{"formula": "NbWTe4", "sg": "Cm", "xc": "LAK", "D(E) averaged from about 0.2 eV below to about 0.2 eV above EF [states/eV per atom]": 0.443}
{"formula": "NiPt6In", "sg": "No. 123", "case": "(100) in-plane biaxial strain of +2%", "xc": "r2SCAN+rVV10", "D(E) averaged from about 0.2 eV below to about 0.2 eV above EF [states/eV per atom]": 1.267}
{"formula": "Pd5CuCd4", "sg": "P4/mmm", "xc": "r2SCAN", "D(E) averaged from about 0.2 eV below to about 0.2 eV above EF [states/eV per atom]": 0.257}
{"formula": "VFe2Al", "sg": "P4/mmm", "xc": "TPSS", "D(E) averaged from about 0.2 eV below to about 0.2 eV above EF [states/eV per atom]": 0.437, "mean carrier speed at the Fermi energy [10⁵ m/s]": 1.902}
{"formula": "Ti5SnGa2O2", "sg": "Amm2", "xc": "PBEsol", "D(E) averaged from about 0.2 eV below to about 0.2 eV above EF [states/eV per atom]": 0.540}
{"formula": "Fe3As", "sg": "No. 223", "xc": "HISS", "D(E) averaged from about 0.2 eV below to about 0.2 eV above EF [states/eV per atom]": 0.106, "spin polarisation of the electronic states near the Fermi level [%]": -60.99, "maximum local spin moment [μB]": 3.113}
{"formula": "BaMn2Sn2", "sg": "No. 139", "xc": "HSE06", "D(E) averaged from about 0.2 eV below to about 0.2 eV above EF [states/eV per atom]": 0.123, "maximum local spin moment [μB]": 4.541}
{"formula": "CN", "sg": "No. 186", "xc": "TPSS", "D(E) averaged from about 0.2 eV below to about 0.2 eV above EF [states/eV per atom]": 0.430, "mean carrier speed at the Fermi energy [10⁵ m/s]": 5.204}
{"formula": "Re2GaC", "sg": "No. 187", "xc": "PBEsol", "D(E) averaged from about 0.2 eV below to about 0.2 eV above EF [states/eV per atom]": 0.685, "mean carrier speed at the Fermi energy [10⁵ m/s]": 4.279, "energy per atom referenced to the P63/mmc structure [meV per atom]": -156.0}
{"formula": "D019 Fe3Ga", "sg": "P63/mmc", "case": "spins up-up-down", "xc": "PBEsol", "remark": "doubtful", "D(E) averaged from about 0.2 eV below to about 0.2 eV above EF [states/eV per atom]": 1.385, "maximum local spin moment [μB]": 2.083, "experiment": "Fe3Ga (Fm-3m): ordered moment 2.18 μB (for Fe, 298 K, site D)"}
{"formula": "Pd3Cu3Au2", "sg": "Cmmm", "xc": "WC", "D(E) averaged from about 0.2 eV below to about 0.2 eV above EF [states/eV per atom]": 0.466}
{"formula": "Hf3Nb3Pt2", "sg": "No. 25", "case": "ε_[010] = -4.5%, uniaxial", "xc": "vdW-DF2", "D(E) averaged from about 0.2 eV below to about 0.2 eV above EF [states/eV per atom]": 0.736, "energy relative to the unstrained structure [meV per atom]": 34.48, "uniaxial tensile stress (negative in compression) [GPa]": -12.79}
{"formula": "HfZrWSe6", "sg": "No. 149", "xc": "r2SCAN+rVV10", "D(E) averaged from about 0.2 eV below to about 0.2 eV above EF [states/eV per atom]": 0.600}
{"formula": "Sc2MnAgC", "sg": "No. 123", "xc": "PBEsol+SOC", "remark": "not the ground state", "D(E) averaged from about 0.2 eV below to about 0.2 eV above EF [states/eV per atom]": 0.942, "maximum local spin moment [μB]": 1.576, "largest orbital moment magnitude on any atom [μB]": 0.022}
{"formula": "shandite Co3Sn2S2", "xc": "PBEsol", "D(E) averaged from about 0.2 eV below to about 0.2 eV above EF [states/eV per atom]": 0.516, "spin polarisation of the electronic states near the Fermi level [%]": 30.89, "maximum local spin moment [μB]": 0.325, "experiment": "ordered moment 0.32 μB (rhombohedral shandite-type, kagome Co layers, single crystal, for Co, 2 K, bulk magnetization)"}
{"formula": "Ca6Mg2N", "sg": "No. 225", "xc": "LDA", "D(E) averaged from about 0.2 eV below to about 0.2 eV above EF [states/eV per atom]": 0.872}
{"formula": "Mg3Pd4Ga2", "sg": "No. 164", "case": "(0001) in-plane biaxial strain of -2.4%", "xc": "SOGGA", "D(E) averaged from about 0.2 eV below to about 0.2 eV above EF [states/eV per atom]": 0.369, "half-trace of the in-plane stress tensor (compression negative) [GPa]": -6.957}
{"formula": "AuCu", "sg": "Pm-3m", "case": "+1.2% biaxial strain in the (001) plane", "xc": "HSE06", "D(E) averaged from about 0.2 eV below to about 0.2 eV above EF [states/eV per atom]": 0.229, "mean carrier speed at the Fermi energy [10⁵ m/s]": 15.56}
{"formula": "YHf2Al4", "sg": "I4/mmm", "xc": "WC", "D(E) averaged from about 0.2 eV below to about 0.2 eV above EF [states/eV per atom]": 0.804}
{"formula": "LaAu", "sg": "No. 221", "xc": "PBEsol", "D(E) averaged from about 0.2 eV below to about 0.2 eV above EF [states/eV per atom]": 0.918, "mean carrier speed at the Fermi energy [10⁵ m/s]": 5.769, "G_VRH [GPa]": 17.81, "Hill-averaged Young's modulus [GPa]": 49.55, "energy per atom referenced to the Pnma structure [meV per atom]": 58.90, "Poisson's ratio (Voigt–Reuss–Hill average)": 0.391}
{"formula": "Ag2Cu5", "sg": "No. 166", "xc": "HSE06", "D(E) averaged from about 0.2 eV below to about 0.2 eV above EF [states/eV per atom]": 0.232, "energy per atom referenced to the I4/mmm structure [meV per atom]": 39.35}
{"formula": "Sc4FeIr", "sg": "No. 123", "xc": "PBEsol+SOC", "D(E) averaged from about 0.2 eV below to about 0.2 eV above EF [states/eV per atom]": 0.695}
{"formula": "MnCo2Ge", "sg": "No. 225", "case": "(001) in-plane biaxial strain of -3%", "xc": "PBEsol", "remark": "doubtful: the average over energy may be far from the value at the Fermi level itself, and can even change the other way", "D(E) averaged from about 0.2 eV below to about 0.2 eV above EF [states/eV per atom]": 0.394, "mean carrier speed at the Fermi energy [10⁵ m/s]": 4.230, "spin polarisation of the electronic states near the Fermi level [%]": 55.19}
{"formula": "PdAlSn", "sg": "No. 99", "case": "pressurized to 4 GPa", "xc": "PBEsol", "D(E) averaged from about 0.2 eV below to about 0.2 eV above EF [states/eV per atom]": 0.389}
{"formula": "InGaAl2Sb4", "sg": "P222", "xc": "r2SCAN", "D(E) averaged from about 0.2 eV below to about 0.2 eV above EF [states/eV per atom]": 0.344}
{"formula": "HgTe", "sg": "No. 194", "xc": "r2SCAN", "remark": "doubtful: it relaxed to a cell whose proportions differ from the given one's by over 8%", "D(E) averaged from about 0.2 eV below to about 0.2 eV above EF [states/eV per atom]": 0.385, "mean carrier speed at the Fermi energy [10⁵ m/s]": 1.915}
{"formula": "L10 FeNi", "sg": "P4/mmm", "case": "at 2 GPa", "xc": "r2SCAN", "D(E) averaged from about 0.2 eV below to about 0.2 eV above EF [states/eV per atom]": 0.590, "mean carrier speed at the Fermi energy [10⁵ m/s]": 5.272, "spin polarisation of the electronic states near the Fermi level [%]": -55.21, "maximum local spin moment [μB]": 2.881, "experiment": "FeNi (alloy, Fm-3m) at ambient pressure: ordered moment 2.6 μB (for Fe, neutron diffuse scattering)"}
{"formula": "MnAl", "sg": "P4/mmm", "case": "+3% uniaxial strain along [110]", "xc": "PBEsol", "D(E) averaged from about 0.2 eV below to about 0.2 eV above EF [states/eV per atom]": 0.560, "mean carrier speed at the Fermi energy [10⁵ m/s]": 4.422, "spin polarisation of the electronic states near the Fermi level [%]": -42.57, "maximum local spin moment [μB]": 2.250, "energy relative to the unstrained structure [meV per atom]": 5.258, "uniaxial tensile stress (negative in compression) [GPa]": 4.749, "experiment": "unstrained MnAl (τ, P4/mmm): ordered moment 1.94 μB (for Mn)"}
{"formula": "Zr3ReAl3Si2", "sg": "No. 189", "case": "ε_[0001] = +1%, uniaxial", "xc": "r2SCAN+SOC", "D(E) averaged from about 0.2 eV below to about 0.2 eV above EF [states/eV per atom]": 0.508}
{"formula": "Hf2NbSe2Te4", "sg": "P3m1", "case": "+3% biaxial strain in the (0001) plane", "xc": "MN12-SX", "D(E) averaged from about 0.2 eV below to about 0.2 eV above EF [states/eV per atom]": 0.245}
{"formula": "Cr3Si-type Mo3Pt", "case": "pressurized to 20 GPa", "xc": "r2SCAN", "D(E) averaged from about 0.2 eV below to about 0.2 eV above EF [states/eV per atom]": 0.918}
{"formula": "Pt6GaGe", "sg": "No. 121", "case": "(001) in-plane biaxial strain of +1.6%", "xc": "PBEsol+SOC", "D(E) averaged from about 0.2 eV below to about 0.2 eV above EF [states/eV per atom]": 0.548}